- Ba2LaRuO6 (space group P-1), at 16 GPa: B3PW91 (remark: not the ground state) maximum local spin moment 2.105 μ_B [experiment: Ba2LaRuO6 (P-1) at ambient pressure: ordered moment = 1.96 μB (powder, for Ru, neutron diffraction)]
- BaSr<sub>2</sub>NiO<sub>4</sub> (space group C2/c), at a pressure of 5 GPa: hybrid DFT (HSE06) maximum local spin moment 1.490 μ_B
- nickel orthosilicate spinel, +3% biaxial strain parallel to (111): LDA+U maximum local spin moment 1.758 μ_B [experiment: unstrained Ni2SiO4 (Pnma): ordered moment = 2.03 μB (for Ni, 2 K, neutron powder diffraction)]
- Mg$_{2}$MoO$_{8}$Sc$_{2}$W (space group C2/m, monoclinic): DFT (r2SCAN) (remark: not the ground state) maximum local spin moment 1.584 μ_B
- CeNaS$_{2}$ (space group R-3m, rhombohedral): PBEsol+SOC maximum local spin moment 0.863 μ_B, highest atom-resolved orbital moment m$_{L}$ in absolute value 0.668 μ_B
- β-Co2As2O7 (space group C2/m), at 15 GPa: optB88-vdW+U maximum local spin moment 2.730 μ_B
- nickel perrhenate (NiRe$_{2}$O$_{8}$) (space group P-3m1, trigonal), +2% biaxial strain parallel to (0001): rVV10 maximum local spin moment 1.634 μ_B, strain energy E$_{s}$ 3.380 meV atom⁻¹, average of the two in-plane principal stresses (tension taken as positive) 1.732 GPa
- CoF$_{6}$Pt (space group R-3, rhombohedral), +1.6% biaxial strain parallel to (10-10): hybrid DFT (HSE06) maximum local spin moment 2.743 μ_B, strain energy E$_{s}$ 1.606 meV atom⁻¹, average of the two in-plane principal stresses (tension taken as positive) 1.226 GPa